| crystal | symmetry | system | experiment | theory | remark | result |
|---|---|---|---|---|---|---|
| CGe<sub>3</sub> | R3m | (11-20) slab, 3.7 Å film | - | PBEsol | - | IP 4.6 eV |
| CsCl-type ruthenium monosilicide | Pm-3m | (110) slab, 16.6 Å film | - | LDA | doubtful: it includes the strain energy of another functional's geometry | surface formation energy 2.0 J m⁻² |
| C<sub>2</sub>CrTi | R-3m | - | - | PBE | doubtful | lattice parameter a 2.958 angstrom; lattice constant c 14.56 angstrom |
| zirconium titanate | Pmn2<sub>1</sub> | - | - | optB88-vdW | doubtful | CBM effective mass 1.82 m0 |
| AlN<sub>2</sub>Sc | P3m1 | (11-20) slab, 10.0 Å film | - | WC | - | IP 4.1 eV |
| L12 Cu<sub>3</sub>Pt | - | - | - | PBE | doubtful | mean Fermi speed 5.198 10⁵ m/s |
| S<sub>2</sub>SeZn<sub>3</sub> | R3 | In on the Zn site (site 4 of 4), 1 in 12 | - | PBEsol | doubtful: the moment doesn't fit the electron count, so bands are partly filled on this k-mesh | net magnetic moment of the simulation cell (spin only) 0.876 μB; largest local spin magnetic moment μ<sub>spin</sub> 0.231 μB |
| Mg<sub>2</sub>SSe | R3m | (11-20) slab, 14.2 Å film | - | r2SCAN | doubtful: it includes the strain energy of another functional's geometry | surface formation energy 0.6 J m⁻² |
| Hf5CN4 | Immm | neutral Hf vacancy (site 2 of 3), 30-atom cell | - | PBEsol | - | mean density of states in a window of roughly ±0.4 eV centred on E<sub>F</sub> 0.229 states/eV per atom |
| SSeSn | Cm | nanosheet, 1 layer | - | PBE+D3(BJ) | - | cleavage energy 0.3 J m⁻² |
| Al<sub>2</sub>BiO<sub>6</sub>Sc | R3 | - | - | SCAN | - | CBM effective mass 0.59 m0 |
| MgTe<sub>3</sub>Zn<sub>2</sub> | Cm | neutral Mg vacancy (site 1 of 2), 36-atom cell, from the pure elements | - | PBEsol | - | formation energy 3.2 eV |
| cobalt monosilicide | Pnma | - | - | PBE+rVV10L | - | cell volume per atom 12 Å³ per atom |
| α-caesium chloride | Pm-3m | (110) slab, 8.6 Å film | CsCl (Pm-3m): ionisation energy 7.71 eV (photoelectric threshold) | PBEsol | - | IP 5.4 eV |
| B2 CoAl | Pm-3m | - | bulk modulus 162 GPa | r2SCAN | - | bulk modulus B 199 GPa |
| rosiaite-type calcium metaantimonate | - | (11-20) slab, 10.5 Å film | - | PBEsol | - | surface formation energy 1.4 J m⁻² |
| Au<sub>2</sub>Cu<sub>5</sub> | C2/m | (100) slab, 13.1 Å film | - | PBEsol | - | mean density of states in a window of roughly ±0.2 eV centred on E<sub>F</sub> 0.297 states/eV per atom |
| NbW2Mo2C5 | P3m1 | neutral W-on-Nb antisite, 40-atom cell | - | r2SCAN | - | mean radial shift ⟨Δr⟩ of the defect's first neighbours (negative if inward) -0.036 angstrom; maximum host-atom displacement Δr<sub>max</sub> 0.038 angstrom |
| BiBr<sub>3</sub>Cl<sub>9</sub>Cs<sub>4</sub>Nb | Cm | - | - | MACE-MPA-0 (machine-learned potential) | doubtful: it relaxed to a cell whose proportions differ from the given one's by over 8% | ΔE<sub>f</sub> -1.6 eV per atom |
| ZrSiC2 | R3m | under +3.6% of biaxial strain in the (0001) plane (on the ordered crystal's own axes) | - | HSE06 | - | theoretical largest energy gap near the Fermi level 1.965 eV; theoretical HOMO-LUMO gap 1.965 eV |
| L10 AuCu | P4/mmm | (110) surface, 4.0 Å film | - | PBE | - | work function φ 5.0 eV |
| C40 NbSi2 | P6422 | - | - | r2SCAN | - | mean density of states in a window of roughly ±0.2 eV centred on E<sub>F</sub> 0.351 states/eV per atom |
| germanium(IV) selenide | I-42d | P on the Se site, 1 in 16 | - | PBE | - | energy of substitution 1.5 eV |
| MoN<sub>2</sub>Ti | P-3m1 | (10-10) slab, 4.9 Å film | - | LDA | doubtful: it includes the strain energy of another functional's geometry | surface formation energy 2.4 J m⁻² |